{"formula": "PtNiS4", "sg": "P2/m", "case": "sheet, 1 layer", "xc": "PBEsol+DMFT", "maximum long-time d-shell magnetic moment in the paramagnetic phase [μ_B]": 0.018, "largest instantaneous d-shell magnetic moment [μ_B]": 1.104}
{"formula": "Au2InSb", "sg": "Pm, monoclinic", "xc": "HSE06", "calculated bandgap energy [eV]": 0.00}
{"formula": "BeO", "sg": "P42/mnm", "case": "Pt substituting for Be, 3.12% Pt", "xc": "PBEsol", "length of lattice vector a [Å]": 4.670, "length of lattice vector c [Å]": 2.703, "average distance from the dopant site to its 4 nearest neighbors [Å]": 2.060, "relative variation of the volume per atom [%]": 3.283}
{"formula": "Zr3ZnP", "sg": "Cmcm, orthorhombic", "xc": "PBEsol", "length of lattice vector a [Å]": 3.912, "unit cell dimension b [Å]": 10.25, "length of lattice vector c [Å]": 9.560, "density [g/cm³]": 6.414, "average nearest-neighbor distance [Å]": 2.573, "average distance from Zr to its 4 nearest neighbors [Å]": 2.660}
{"formula": "Sr3CaF8", "sg": "I4/mmm", "case": "Ag substituting for Ca, 1 in 4", "xc": "N12", "net μ_spin per cell [μ_B]": 1.004, "highest spin magnetic moment among all atomic sites [μ_B]": 0.511}
{"formula": "AuCuInSn3", "sg": "P3m1, trigonal", "case": "neutral vacancy on the gold sublattice (VAu) (next to 1 Au, 1 Cu and 6 Sn), 36-atom simulation cell, with respect to the elemental phases", "xc": "r2SCAN", "formation enthalpy [eV]": 0.60}
{"formula": "WCrB", "sg": "Pnma, orthorhombic", "xc": "r2SCAN", "length of lattice vector a [Å]": 5.892, "unit cell dimension b [Å]": 3.055, "length of lattice vector c [Å]": 7.114, "density [g/cm³]": 12.79, "average nearest-neighbor distance [Å]": 2.211, "minimum nearest-neighbour distance [Å]": 2.156}
{"formula": "PtPd5GeSi2", "sg": "Amm2, orthorhombic", "case": "zinc on the palladium site (ZnPd) (site 3 of 3), on 1 of 20 sublattice sites", "xc": "PET-OMat-S (machine-learned potential)", "energy of substitution [eV]": 0.67}
{"formula": "MnFeGa", "sg": "I4mm, tetragonal", "case": "neutral manganese on the gallium site (MnGa), 27-atom simulation cell, with respect to the elemental phases", "xc": "PBEsol", "remark": "doubtful: the cells may be in different spin or electronic states, so their differences needn't come from the stated change", "formation enthalpy [eV]": 0.32}
{"formula": "MgCuIn4", "sg": "I4/mcm, tetragonal", "case": "cadmium on the magnesium site (CdMg), on 1 of 4 sublattice sites", "xc": "rev-vdW-DF2", "N(E) within ~0.4 eV of E_F [states/eV per atom]": 0.315}
{"formula": "Ru2B3", "sg": "P63/mmc, hexagonal", "case": "silver on the ruthenium site (AgRu), on 1 of 16 sublattice sites", "xc": "HSE06", "N(E) within ~0.4 eV of E_F [states/eV per atom]": 0.157}
{"formula": "(001)-oriented VCr2 surface", "sg": "I4/mmm, tetragonal", "case": "12.9 Å thick film", "xc": "PBEsol", "calculated bandgap energy [eV]": 0.00}
{"formula": "B2 nickel monoaluminide", "sg": "Pm-3m, cubic", "case": "hafnium on the nickel site (HfNi), on 1 of 16 sublattice sites", "xc": "HISS", "N(E) within ~0.4 eV of E_F [states/eV per atom]": 0.343}
{"formula": "(001)-oriented TiAu2Zn2 surface", "sg": "Cmcm, orthorhombic", "case": "8.6 Å thick film", "xc": "HSE06", "calculated bandgap energy [eV]": 0.00}
{"formula": "BaCrO4", "sg": "I41/amd", "case": "(110) surface, 11.1 Å film", "xc": "HSE06", "calculated minimum direct energy gap [eV]": 3.961, "observed": "bulk BaCrO4 (Pnma): band gap 2.63 eV (powder, UV-visible diffuse reflectance)"}
{"formula": "(001)-oriented calcium metavanadate surface", "sg": "C2/c, monoclinic", "case": "11.1 Å thick film", "xc": "HSE12", "valence band maximum below the vacuum level [eV]": 8.32}
{"formula": "TaPt9Ga2", "sg": "P4/mmm, tetragonal", "case": "silicon on the gallium site (SiGa), on 1 of 8 sublattice sites", "xc": "r2SCAN", "energy of substitution [eV]": 0.47}
{"formula": "Mg3MnO4", "sg": "Cmmm, orthorhombic", "case": "nickel on the manganese site (NiMn), on 1 of 8 sublattice sites", "xc": "r2SCAN+rVV10", "net μ_spin per cell [μ_B]": 3, "highest spin magnetic moment among all atomic sites [μ_B]": 4.336}
{"formula": "full-Heusler HfNi2Sn", "case": "niobium on the hafnium site (NbHf), on 1 of 8 sublattice sites", "xc": "LDA", "N(E) within ~0.4 eV of E_F [states/eV per atom]": 0.515}
{"formula": "FeIr3", "sg": "Pm-3m, cubic", "xc": "OFR2", "N(E) within ~0.4 eV of E_F [states/eV per atom]": 1.091, "spin polarization near the Fermi level [%]": 27.83}
{"formula": "TaMoS4", "sg": "Pmma, orthorhombic", "case": "2D form, 1L", "xc": "HSE06+D3(BJ)", "E_vac − E_F [eV]": 6.17}
{"formula": "Mg2HfTiN4", "sg": "P2/m, monoclinic", "case": "neutral vacancy on the titanium sublattice (VTi), 32-atom simulation cell, with respect to the elemental phases", "xc": "PET-OMat-S (machine-learned potential)", "formation enthalpy [eV]": 10.11}
{"formula": "W2Mo2S7Te", "sg": "Pm, monoclinic", "case": "bromine on the tellurium site (BrTe), on 1 of 4 sublattice sites", "xc": "HSE06+D3(BJ)", "calculated maximum gap around the Fermi energy [eV]": 1.234, "calculated energy of the lowest unoccupied state relative to the highest occupied state [eV]": 0.000}
{"formula": "ruthenium monoboride", "sg": "P63/mmc, hexagonal", "xc": "PBEsol+DMFT", "maximum long-time d-shell magnetic moment in the paramagnetic phase [μ_B]": 0.084, "largest instantaneous d-shell magnetic moment [μ_B]": 1.504, "QP mass enhancement": 1.150}